Compound, Space group, System, Method, Remark, Result, expt.
Sr2TaP2, P4/nmm, -, DFT-r2SCAN, -, net magnetic moment 0.00 μB per atom, -
Cs2ZrMoO6, Fm-3m, -, DFT-r2SCAN, -, net magnetic moment 0.00 μB per atom, -
Zr3Ti2Mn3, R3m, -, DFT-r2SCAN, -, net magnetic moment 0.00 μB per atom, -
ScCr3Te6, P-31c, -, r2SCAN+rVV10, -, volume 26.6 Å³ per atom, -
SmTc2Si2, I4/mmm, -, DFT-r2SCAN, 4f moments left out; the magnetic order is undecided, net magnetic moment 0.16 μB per atom, -
ScIr2, Cmmm, -, DFT-r2SCAN, -, volume 15.6 Å³ per atom, ScIr2 (Fd-3m): volume 16.53 Å³/atom (diffraction)
Ca2SnS4, Pmn21, (010) surface, r2SCAN+rVV10, -, ionization potential 5.53 eV, -
Co2ZnSi, P-6m2, (0001) surface, DFT-r2SCAN, -, surface energy 1.64 J/m², -
Ti2RuOs, Fm-3m, -, DFT-r2SCAN, -, volume 14.5 Å³ per atom, -
Al9P, Pmm2, -, DFT-r2SCAN, -, formation energy -0.12 eV per atom, -
Cs9TaAs8I6, P4, (201) surface, r2SCAN+rVV10, perhaps lowered by a distortion, surface energy 0.20 J/m², -
Sc2O2Te, P63/mmc, -, r2SCAN+rVV10, -, density 5.27 g/cm³; energy above competing phases 87 meV/atom; cohesive energy 6.33 eV/atom, -
ε-Fe2N, -, (10-11) surface, DFT-r2SCAN, -, surface energy 1.37 J/m², -
Ti2O3, Fddd, -, r2SCAN+U, -, largest atomic moment 0.69 μB; magnetisation 0.00 T; lead of parallel spins over the best other order -47 meV per magnetic atom, -
Na4WSe4S, P-1, -, DFT-r2SCAN, -, formation energy -0.96 eV per atom, -
Fe4Ge3Si, R3, "double counting: fixed, bands: r2scan, kelvin: 600", "r2SCAN+DMFT at 600 K with a fixed double counting, paramagnetic", -, paramagnet's gap by DMFT 0.0 eV; paramagnet's largest lasting local moment along one axis by DMFT 0.48 μB; largest instantaneous local moment along one axis by DMFT 1.73 μB, -
CdI2-type SiS2, -, -, vdW-DF-cx, -, density 2.83 g/cm³; energy above competing phases 23 meV/atom, "SiS2 (orthorhombic, Ibam): density 2.04 g/cm³"
Cu2BeGeSe4, I-4, (102) surface, r2SCAN+rVV10, may be polar, surface energy 0.67 J/m², -
half-Heusler HfIrBi, -, start: r²SCAN, "G0W0's levels and their symmetry (from r2SCAN, with HSE06's spin-orbit coupling)", -, margin of the class by G0W0 0.40 eV; inversion energy by G0W0 (negative if inverted) -0.40 eV, -
Hg2ICl, P-421m, -, r2SCAN+rVV10, -, net magnetic moment 0.00 μB per atom, -
CaMnAl2O6, R-3m, -, r2SCAN+U, -, density 3.50 g/cm³; energy above competing phases 286 meV/atom; states at Fermi level 0.19 per eV per atom, -
Ca5TeS4, R-3m, -, DFT-HSE06, -, calculated band gap 1.82 eV, -
Ag2ScRuO5, P1, -, DFT-r2SCAN, -, volume 13.7 Å³ per atom, -
TaCoB, P-62m, -, DFT-r2SCAN, -, net magnetic moment 0.00 μB per atom, -
Sc3BSe6, C2/m, -, r2SCAN+rVV10, -, formation energy -1.40 eV per atom, -
anticotunnite Li2O, -, -, DFT-HSE06, -, calculated band gap 7.49 eV, Li2O (Fm-3m): optical gap 6.6 eV (optical absorption)
ZrNi4Ag, F-43m, "(211) surface, no spin", DFT-r2SCAN, -, surface energy 2.37 J/m², -
Ba2Sr2MnFeTaWO12, R3, -, DFT-r2SCAN, -, formation energy -2.85 eV per atom, -
Fe3Si4O12, P-1, -, r2SCAN+U+rVV10, -, lead of parallel spins over the best other order -40.7 meV per magnetic atom, -
VPO5, P-1, -, DFT-r2SCAN, -, shear modulus 49 GPa; Young's modulus 115 GPa, -
AuCrF7, C2/c, -, r2SCAN+U+rVV10, -, net magnetic moment 0.00 μB per atom, -
LiGaI4, P21/c, (012) surface, r2SCAN+rVV10, -, surface energy 0.14 J/m², -